Computed values

NiBeSi in F-43m / DFT-PBEsol / intrinsic resistivity at 300 K 14.6 μΩ cm
PtAu in P4/nmm / DFT-r2SCAN / intrinsic resistivity at 300 K 10.1 μΩ cm [experimental value: Au0.5Pt0.5 (alloy): resistivity 43.5 μΩ cm (quenched single-phase solid solution, approximate maximum near 50% Au)]
LaNiSi3 in I4mm / DFT-r2SCAN / intrinsic resistivity at 300 K 15.1 μΩ cm
RhPd2CdPb2 in Cmmm / DFT-PBEsol / intrinsic resistivity at 300 K 9.2 μΩ cm
RhTe2 in C2/m / DFT-PBEsol / intrinsic resistivity at 300 K 26.2 μΩ cm
LiPtH2 in P4/mmm / DFT-PBEsol / intrinsic resistivity at 300 K 5.3 μΩ cm
BaMg2Au4Si2 in P4/mmm / DFT-r2SCAN / intrinsic resistivity at 300 K 18.9 μΩ cm
Th3Ti2N6 in I4/mmm / DFT-r2SCAN / intrinsic resistivity at 300 K 116.8 μΩ cm
Sc2IrPd in Fm-3m / DFT-PBEsol / intrinsic resistivity at 300 K 6.5 μΩ cm
LiOs2Be7Si2 in P3m1 / DFT-r2SCAN / intrinsic resistivity at 300 K 47.3 μΩ cm
Pd2CdZn in P4/mmm / DFT-r2SCAN / intrinsic resistivity at 300 K 3.6 μΩ cm
Li7B2 in P-6m2 / DFT-PBEsol / intrinsic resistivity at 300 K 14.2 μΩ cm
ScIrH in Pmma / DFT-PBEsol / intrinsic resistivity at 300 K 10.9 μΩ cm
ScGaAl2 in P4/mmm / DFT-PBEsol / intrinsic resistivity at 300 K 8.2 μΩ cm
SrPdSi3 in I4mm / DFT-r2SCAN / intrinsic resistivity at 300 K 22.5 μΩ cm
Nb3Os in Fm-3m / DFT-r2SCAN / intrinsic resistivity at 300 K 7.2 μΩ cm
A15 V3Pt in Pm-3n / DFT-PBEsol / intrinsic resistivity at 300 K 135.8 μΩ cm
Sc2ON in I4_1/amd / DFT-PBEsol / intrinsic resistivity at 300 K 10.7 μΩ cm
shandite Ni3Sn2S2 / DFT-r2SCAN / intrinsic resistivity at 300 K 36.1 μΩ cm [experimental value: resistivity 40 μΩ cm (polycrystal, 98% dense, 300 K, Linseis LSR3-800)]
Li2ReRu2Ir3 in P-6m2 / DFT-r2SCAN / intrinsic resistivity at 300 K 16.9 μΩ cm
Pd5Tl2Se2 in P4/mmm / DFT-r2SCAN / intrinsic resistivity at 300 K 70.2 μΩ cm
ScBH in R-3m / DFT-r2SCAN / intrinsic resistivity at 300 K 17.2 μΩ cm
cubic Laves phase CuBe2 / DFT-r2SCAN / intrinsic resistivity at 300 K 4.8 μΩ cm
Pd5HgSb in P4/mmm / DFT-r2SCAN / intrinsic resistivity at 300 K 8.6 μΩ cm
TaMoAs2 in P-6m2 / DFT-r2SCAN / intrinsic resistivity at 300 K 22.6 μΩ cm
Sc2NS in P6_3/mmc / DFT-r2SCAN / intrinsic resistivity at 300 K 27.6 μΩ cm
CaRhH2 in P4/mmm / DFT-r2SCAN / intrinsic resistivity at 300 K 3.6 μΩ cm
ThAuSn in Imm2 / DFT-PBEsol / intrinsic resistivity at 300 K 102.0 μΩ cm
ScBeC in P-6m2 / DFT-r2SCAN / intrinsic resistivity at 300 K 14.4 μΩ cm
Li5BCH2 in P-6m2 / DFT-PBEsol / intrinsic resistivity at 300 K 21.2 μΩ cm
Ba3Ge2C6H3 in P3m1 / DFT-r2SCAN / intrinsic resistivity at 300 K 17.4 μΩ cm
AcGe3 in P6_3/mmc / DFT-r2SCAN / intrinsic resistivity at 300 K 32.2 μΩ cm